Calculated properties

1. ZnCd3O4 (P-43m): GGA-PBEsol bulk elastic modulus 114 GPa
2. (100)-oriented PtSi<sub>2</sub>Ta surface (Pmn2<sub>1</sub>, #31), d<sub>slab</sub> = 5.2 Å: PET-OMat-S (machine-learned potential) specific surface energy 1.62 J/m^2
3. ZnSnO3 (C2/m), (001) surface, 11.8 Å film: HSE06@PBE E<sub>vac</sub> − E<sub>VBM</sub> 9.14 eV
4. (110)-oriented GeSiW surface (I4mm, #107), d<sub>slab</sub> = 11.5 Å: GGA-PBE work function Φ 4.34 eV
5. (010)-oriented CdNaSb surface (Pnma, #62), d<sub>slab</sub> = 7.1 Å: DFT-LDA E<sub>vac</sub> − E<sub>VBM</sub> 4.37 eV
6. Ca2BiNbO6 (Amm2), W substituting for Nb, 1 in 4: r²SCAN M<sub>tot</sub> per cell 1 μB
7. (001)-oriented beta-BMn surface, d<sub>slab</sub> = 8.1 Å: MACE-MPA-0 (machine-learned potential) specific surface energy 3.00 J/m^2
8. GaInMgO<sub>4</sub> (R3m, #160), neutral gallium-site vacancy, 28-atom host supercell: DFT-LDA M<sub>tot</sub> per cell 3 μB, highest spin magnetic moment among all atomic sites 0.494 μB
9. M'-YTaO4 (P2/c), Nb substituting for Ta, 1 in 4: GGA-PBEsol calculated widest DOS gap near the Fermi level E<sub>F</sub> 3.670 eV, calculated energy separation between the highest filled and lowest empty states 3.670 eV; vs measured: YTaO4 (P2/c): optical gap 5.1 eV (at an unstated temperature, from absorption and luminescence, on a powder)
10. CoCl2, sheet: r²SCAN (remark: doubtful) calculated widest DOS gap near the Fermi level E<sub>F</sub> 1.409 eV
11. GaN, (110) film, about 8 Å thick: LAK calculated band-gap energy 1.88 eV
12. MoSe<sub>2</sub>, vanadium incorporated on the molybdenum sublattice in a sheet, 25% V substitution: SCAN calculated widest DOS gap near the Fermi level E<sub>F</sub> 0.744 eV, calculated energy separation between the highest filled and lowest empty states 0.060 eV
13. (010)-oriented Al<sub>2</sub>As<sub>3</sub>Ga surface (Imm2, #44), d<sub>slab</sub> = 12.2 Å: HSE06@PBE EA 3.86 eV
14. Cd8 S1 Se1 Te6 (Pmm2): Stillinger-Weber (force field) bulk elastic modulus 45 GPa
15. BrCl<sub>3</sub>Mg<sub>2</sub> (P-6m2, #187): PBE+D3(BJ) effective mass of electrons 0.37 mₑ
16. (010)-oriented Mg<sub>2</sub>O<sub>4</sub>Sn surface (Pbam, #55), d<sub>slab</sub> = 14.7 Å: PET-OMat-S (machine-learned potential) specific surface energy 0.91 J/m^2
17. FeMnNi<sub>5</sub>Pt (P4/mmm, #123), lithium incorporated on the nickel sublattice (next to 4 Mn and 8 Ni), 20% Li substitution: GGA-PBE DOS within ~0.4 eV of E<sub>F</sub> 0.716 states/eV per atom, electron spin polarization in an energy window around E<sub>F</sub> -25.26 %, M<sub>tot</sub> per cell 9.052 μB, highest spin magnetic moment among all atomic sites 3.301 μB
18. MoNiTiW (F-43m, #216): EAM (force field) volume per atom 15.3 A^3/atom
19. LuScSbBi (R3m), neutral Bi vacancy, 28-atom cell: GGA-PBE average outward movement of the atoms coordinating the defect site 0.006 Å, greatest distance moved by any host atom 0.044 Å
20. S<sub>2</sub>W, neutral sulfur on the tungsten site in a sheet, 36-atom host supercell: DFT-LDA E<sub>vac</sub> − E<sub>VBM</sub> 5.59 eV
21. AsClTi (P3m1, #156), two-dimensional (2D) nanosheet, 2 layers thick: PBE+D3(BJ) (remark: doubtful) E<sub>vac</sub> − E<sub>VBM</sub> 4.94 eV
22. Ag<sub>4</sub>AsSbSr (R3m, #160), silicon incorporated on the arsenic sublattice, 1 in every 4 substituted: PET-MAD-S 1.6 (machine-learned potential) energy of substitution 0.97 eV
23. TaRu2Al (P4/mmm): GGA-PBEsol volume per atom 14.4 A^3/atom
24. BN, silicon incorporated on the boron sublattice in a sheet, 1 in every 16 substituted: HSE06@PBE E<sub>vac</sub> − E<sub>VBM</sub> 5.24 eV